First-principles data

AM05 predicts that a neutral H interstitial in HfTaC2 (R-3m) (28-atom cell, from the pure elements) (remark: doubtful: it includes the strain energy of another functional's geometry) has an E_f of 1.47 eV. PBE+D3(BJ) predicts that a two-dimensional (2D) nanosheet of MoSeTe (P3̄m1) (2 layers) has a m_e* of 0.57 mₑ. GGA-PBEsol predicts that the (010) surface plane of ordered Ta₀.₅Nb₀.₅ (Cmmm) (13.9 Å film) has an average nearest-neighbor distance of 2.782 angstrom, a distance between the top and bottom atomic planes of the slab of 11.43 angstrom and a minimum interatomic distance of 2.758 angstrom. GGA-PBEsol gives B6PN5 (P31m) an orientationally averaged electronic relative permittivity ε_r,∞ of 5.677, a zero-frequency electronic refractive index (directional average) of 2.383 and a birefringence Δn (n_e − n_o) of 0.044. vdW-DF-C09 gives Bᵢ[0] in A7 elemental antimony (32-atom cell) a DOS within ~0.4 eV of E_F of 0.365 states/eV per atom. GGA-PBEsol gives CCrMoN (P6̄m2) a DOS within ~0.4 eV of E_F of 0.398 states/eV per atom. r2SCAN meta-GGA predicts that a two-dimensional (2D) nanosheet of MoSSe (P6₃mc) (1 layer) (remark: doubtful) has an ionisation energy of 5.46 eV. GGA-PBE predicts that a (100) slab of tantalum monoarsenide (TaAs) (about 9 Å thick) has a unit-cell edge length a of 3.465 angstrom, a unit-cell edge length b of 11.76 angstrom, an average nearest-neighbor distance of 2.583 angstrom and an out-of-plane distance between the outermost atoms of 7.151 angstrom. GGA-PBEsol gives V(Ga)[0] in a sheet of gallium monoselenide (GaSe) (36-atom cell) a workfunction of 5.68 eV. MACE-MPA-0 (machine-learned potential) predicts that the (100) surface of CoP (Pnma) (7.5 Å film) has a surface energy per unit area of 2.08 J/m². GGA-PBE predicts that the (110) surface plane of magnesium monoxide (MgO) (7.4 Å film) has an electron affinity of 2.64 eV. When MgO (Fm-3m) is measured, the electron affinity is 1 eV. revPBE gives the (001) surface plane of elemental silicon (Si) (C2/m) (14.1 Å film, hydrogen-capped) a calculated minimum direct band gap of 0.995 eV. When bulk Si (crystalline silicon, Fd-3m) is measured, the smallest direct gap is 3.35 eV (E0' transition). PBE+D3(BJ) predicts that NbMo2WTe8 (Pm) has a DOS within ~0.4 eV of E_F of 0.333 states/eV per atom and an alloy formation enthalpy from the Pm parent compounds NbW₃Te₈ and NbMo₃Te₈ of -0.818 meV/atom. GGA-PBE predicts that defect chalcopyrite zinc selenogallate has a m_e* of 0.13 mₑ. SevenNet-0 (machine-learned potential) predicts that Hgᵢ[0] in BaHg (Pm3̄m) (32-atom cell, Ba-rich) has an E_f of 2.04 eV. r2SCAN meta-GGA predicts that the (111) surface plane of germanium (Ge) (6.6 Å film, hydrogen-capped) has a calculated bandgap of 0.99 eV. GGA-PBE predicts that Si(P) in ordered InAs₀.₂₅P₀.₇₅ (P4̄3m) (1 in 12) has a unit-cell edge length a of 6.023 angstrom, a ⟨d⟩ from the doped site to its 4 NNs of 2.587 angstrom and a relative change in volume per atom of 0.437 %. GGA-PBEsol predicts that Ge substituting for Sn (site 1 of 2) in Ag5CuSn2 (Pmm2) (12.5% Ge) (remark: doubtful) has a DOS within ~0.4 eV of E_F of 0.275 states/eV per atom. r2SCAN meta-GGA predicts that Cl(S) (site 2 of 5) in ordered Hg₀.₂Mg₀.₈S (Cm) (1 in 15) has a unit-cell edge length a of 7.007 angstrom, a unit-cell edge length b of 4.046 angstrom, a unit cell dimension c of 16.88 angstrom, a ⟨d⟩ from the doped site to its 4 NNs of 2.800 angstrom and a relative change in volume per atom of 1.858 %. WC gives hafnium(IV) oxide (HfO₂) (P4₂/nmc) a calculated bandgap of 4.46 eV. Experiment gives HfO2 (amorphous) a band gap of 5.7 eV (electron energy loss spectroscopy). GGA-PBEsol predicts that CuNi₂Sn (Ama2) has a volume of 12.8 Å³/atom. Measurements on CuNi2Sn (Fm-3m) find a volume of 13.05 Å³/atom (diffraction). MACE-MPA-0 (machine-learned potential) gives the (112̄0) surface plane of CuInNi (P3m1) (4.2 Å film) a surface energy per unit area of 0.88 J/m². GGA-PBE gives Ag(Zn) (next to 4 S) in Cd₃S₄Se₂Zn₃ (P3m1) (1 in 9) (remark: doubtful: the moment doesn't fit the electron count, so bands are partly filled on this k-mesh) a total magnetic moment per cell of 0.555 μ_B and a maximum spin magnetic moment on a single atom of 0.084 μ_B. GGA-PBEsol gives Cd3HgSTe2Se (Cm) a volume of 30.2 Å³/atom.